First-principles data

Formula  Symmetry  measured  Method  Result
InF  Pm-3m  -  r²SCAN  atomic volume 18.1 Å^3/atom
WSSe  R3m  WSSe (R3m): optical gap 1.84 eV (film, 1 layer, photoluminescence band centre)  PBE0@PBE  calculated VBM–CBM gap 2.04 eV